First-principles data

With r²SCAN, we obtain for Al₃PSb₂ (I4̄m2, No. 119) (biaxially strained by -3% in the (001) plane) an average volume per atom of 25 Å³/atom.
With r2SCAN+rVV10, we obtain for CuSnF₆ (copper tin fluoride) (P1̄, No. 2) an average volume per atom of 13 Å³/atom. Experiment gives it a volume of 13.44 Å³/atom (diffraction).
Calculations on intermetallic LiNbPtZn (F4̄3m, No. 216) with PET-OMat-S (machine-learned potential) yield an average volume per atom of 15 Å³/atom.
Calculations on intermetallic TiHg (P4/mmm, No. 123) with r²SCAN yield an average volume per atom of 19 Å³/atom. When TiHg (P4/mmm) is measured, the volume is 18.29 Å³/atom (diffraction).
Calculations on CaCd₂ZnO₄ (calcium cadmium zinc oxide) (Imma, No. 74) with GGA-PBEsol yield an average volume per atom of 12 Å³/atom.
With GGA-PBEsol, we obtain for orthorhombic AlAgO₂ (biaxially strained by -1.2% in the (001) plane) an average volume per atom of 12 Å³/atom. Measurements on unstrained AlAgO2 (Pna21) find a volume of 12.73 Å³/atom (diffraction).
With r2SCAN+D3(BJ), we obtain for intermetallic Hf₂Au₃Rh (P4mm, No. 99) an average volume per atom of 18 Å³/atom.
With optB86b-vdW, we obtain for intermetallic WCr₂ (Fd3̄m, No. 227) an average volume per atom of 13 Å³/atom.
Calculations on MgZn₂Cl₆ (magnesium zinc chloride) (C2/m, No. 12) with PET-MAD-S 1.6+D3(BJ) (machine-learned potential) yield an average volume per atom of 21 Å³/atom.
Calculations on L10 PtV with HISS yield an average volume per atom of 14 Å³/atom. As measured, PtV (P4/mmm) has a volume of 14.08 Å³/atom (diffraction).
Calculations on CaN₆ (calcium nitride) (P2₁/m, No. 11) with PET-OMat-S (machine-learned potential) yield an average volume per atom of 15 Å³/atom.
With PET-OMat-S (machine-learned potential), we obtain for Co2AlGe2 (P-3m1) (+1% biaxial strain in the (0001) plane) an average volume per atom of 14 Å³/atom.
With LDA, we obtain for MoP (molybdenum phosphide) (P6₃/mmc, No. 194) an average volume per atom of 14 Å³/atom. In the lab, MoP (P-6m2) shows a volume of 14.35 Å³/atom (diffraction).
Calculations on Ca₃Sb₂S₄Te₂ (R3̄m, No. 166) (biaxially strained by -0.75% in the (0001) plane) with MACE-MPA-0+D3(BJ) (machine-learned potential) yield an average volume per atom of 26 Å³/atom.
Calculations on Ga₃Al₄Sb₇ (gallium aluminum antimonide) (I4̄m2, No. 119) with r²SCAN yield an average volume per atom of 29 Å³/atom.
Calculations on BaRuAs₂ (barium ruthenium arsenide) (R3̄m, No. 166) with GGA-PBEsol yield an average volume per atom of 22 Å³/atom.
With SevenNet-l3i5+D3(BJ) (machine-learned potential), we obtain for InFBrI (R3m, No. 160) an average volume per atom of 25 Å³/atom.
With HSE, we obtain for intermetallic Y₃Ru₂Ni (P4/mmm, No. 123) (biaxially strained by +2% in the (110) plane) an average volume per atom of 20 Å³/atom.
With Stillinger-Weber (force field), we obtain for Zn₃S₂Se (P3m1, No. 156) an average volume per atom of 21 Å³/atom.
Calculations on MoRe₃Se₂Te₆ (P3m1, No. 156) with rVV10 yield an average volume per atom of 25 Å³/atom.
Calculations on Pd2In3 (P-3m1) (-1% uniaxial strain along [11-20]) with HISS yield an average volume per atom of 20 Å³/atom.
With r2SCAN+SOC, we obtain for Sn2GeSi5 (R3m) an average volume per atom of 24 Å³/atom.
With r2SCAN+SOC, we obtain for RbH2SI (Pmma) an average volume per atom of 33 Å³/atom.
Calculations on Te₄As₃PI₄ (P3m1, No. 156) (+2.4% [11̄00] uniaxial strain) with LDA yield an average volume per atom of 30 Å³/atom.
Calculations on Ge₂Si (Imma, No. 74) with r2SCAN+SOC yield an average volume per atom of 22 Å³/atom.
Calculations on Sn₂Pb₃S₄Se (R3m, No. 160) (biaxially strained by +0.8% in the (0001) plane) with GGA-PBEsol yield an average volume per atom of 26 Å³/atom.
Calculations on Ba₂TiSnO₆ (barium titanium tin oxide) (Fm3̄m, No. 225) (at p = 3 GPa) with PET-OMat-S (machine-learned potential) yield an average volume per atom of 14 Å³/atom.
With TM, we obtain for intermetallic Ta₂Mo₃ (Fmmm, No. 69) an average volume per atom of 16 Å³/atom.
With LDA, we obtain for CsNO₂ (Imm2, No. 44) an average volume per atom of 23 Å³/atom.
Calculations on PNO (I212121) (-1.6% uniaxial strain along [100]) with PET-OMat-S (machine-learned potential) yield an average volume per atom of 13 Å³/atom.
Calculations on La3In2Ga (P-3m1) with HSE yield an average volume per atom of 30 Å³/atom.
With GGA-PBEsol, we obtain for Sc₃In₂N₅ (scandium indium nitride) (I4/mmm, No. 139) an average volume per atom of 12 Å³/atom.